r2SCAN gives MnSeO3 (Pnma) a largest site-resolved magnetic moment of 4.21 Bohr magnetons, a saturation magnetic polarisation Js of 0.00 T and a ferromagnetic stabilization energy relative to the lowest competing magnetic order of -26 meV per magnetic atom. Experimentally, MnSeO3 (Pnma) has an ordered moment of 4.64 μB (for Mn, 2.6 K, neutron powder diffraction).

r2SCAN predicts that Ge64N (#8) (nonmagnetic calculation) has a computed bandgap of 0.0 eV.

r2SCAN predicts that Fe3Co2 (I4/mmm) has a magnetic moment per atom of 2.5 μ_B/atom.

HSE06 predicts that Bi32PbCa15O64 (#12) has a computed bandgap of 2.4 eV.

r2SCAN+rVV10 gives PtScSr (001) (#129) a specific surface energy of 0.4 J m-2.

G0W0 from r2SCAN (with r2SCAN's spin-orbit coupling added) gives AlAg2BS4 (#82) a computed smallest direct gap from G0W0 with spin-orbit coupling of 3.58 eV and a computed G₀W₀+SOC gap difference Eg(direct) − Eg(fundamental) of 0.17 eV.

r2SCAN+U predicts that Cr8TiMo7F48 (R-3) has a V/N of 13 Å³/atom.

r2SCAN predicts that V2CaO6 (#62) has a compression modulus of 102 GPa. Experimentally, V2CaO6 (C2/m) has a bulk modulus of 49.1 GPa (powder, high-pressure synchrotron X-ray diffraction).